PBE0@PBE predicts that ordered BiTe₀.₅Se₀.₅ (P3m1) (uniaxial strain ∥ [1-100]: -1.5%) (remark: doubtful: the step to a band edge, which was taken from another method's bands, may not hold here) has a calculated band-gap energy of 0.9 eV.
GW (G0W0 from PBE) predicts that FeSi-type RuSi (4.5 GPa) (remark: doubtful: the step to a band edge, which was taken from another method's bands, may not hold here) has a calculated band-gap energy of 0.3 eV. Measurements on RuSi (P213) at ambient pressure find a band gap of 0.31 eV (activated resistivity).
HSEsol gives an atomically thin sheet of ordered MoS₀.₅Se₁.₅ (+1% in-plane uniaxial strain perpendicular to the shortest lattice vector) a calculated band-gap energy of 2.1 eV.
HSE06@PBE gives rubidium gold antimonide (Rb₃Au₃Sb₂) (R-3m) (uniaxial strain ∥ [0001]: -0.75%) a calculated band-gap energy of 1.6 eV.
LDA gives yttrium indium aluminum oxide (YInAl₂O₆) (R32) (-2% equibiaxial strain in (0001)) a calculated band-gap energy of 2.2 eV.
GGA-PBE gives ordered CdS₀.₄Se₀.₄Te₀.₂ (I-4m2) a calculated band-gap energy of 0.5 eV.
RPBE predicts that NiAl2 (Immm) (-2.4% biaxial strain in the (001) plane, other dimensions held) has a calculated band-gap energy of 0.0 eV.
GW (G0W0 from PBEsol) predicts that anatase (TiO₂) (-1.5% equibiaxial strain in (001)) has a calculated band-gap energy of 3.9 eV. Experiment gives unstrained TiO2 (anatase, I41/amd) a band gap of 3.2 eV.
LDA+U gives antiperovskite ErRh₃C a calculated band-gap energy of 0.0 eV.
WC gives TaNb2C3 (C2/m) (C2/m order with 44% unlike pairs) a calculated band-gap energy of 0.0 eV.
PBE0@PBE predicts that gallium telluride (Ga₂Te₃) (Cc) (remark: doubtful: the k-points may have missed a band edge, or a crossing of bands) has a calculated band-gap energy of 1.9 eV. In the lab, Ga2Te3 (sphalerite, F-43m) shows a band gap of 1.35 eV (298 K).
GGA-PBE predicts that intermetallic Mn₂FeCo (Pmmm) (+1% equibiaxial strain in (001)) has a calculated band-gap energy of 0.0 eV.